## Dy2 S5 Sn1 [Pbam]
r2SCANh results
volume: 20.7 Å³ per atom

## Hf1 Pt4 Zn3 [Pmma]
r2SCAN, harmonic results
max. phonon freq. (r2SCAN): 217 cm⁻¹
softest cell-doubling zone-boundary phonon in r2SCAN (imaginary frequencies given as negative): 24 cm⁻¹
r2SCAN ratio of the top to the bottom of the first phonon gap (1 if gapless): 1
square root of the one-axis MSD of zinc atoms at 0 K calculated with the r²SCAN functional: 0.0436 Å
mean vibration frequency of zinc atoms with the r²SCAN meta-GGA: 151 cm⁻¹
mean force constant of Zn (r2SCAN): 94 N/m

## ordered Ga$_{0.5}$Al$_{0.5}$N [Pna2$_{1}$]
r2SCAN results
ρ$_{calc}$: 4.76 g/cc
decomposition energy (negative if stable): 2 meV per atom
energy of cohesion: 5.14 eV per atom

## scheelite-type CaMoO4 [I41/a], (001) surface
r2SCAN results
ionization energy: 7.74 eV

## wurtzite-derived Zn2SbN3 [Cmc21]
G0W0 with spin-orbit coupling results
calculated band-gap energy: 1.47 eV
expt.: Zn2SbN3 (alloy, P63mc): band gap = 1.55 eV (film, 4.25 K, near-band-edge photoluminescence)

## As2 Pd1 [Pa-3]
linear response in PBEsol results
λ$_{ep}$: 0.11

## FeSi-type RuGe
PBEsol results
net spin moment: 0.00 μB per atom

## tetragonal AgGaS$_{2}$
r2SCAN results
volume: 21.5 Å³ per atom
expt.: volume = 21.15 Å³/atom (diffraction)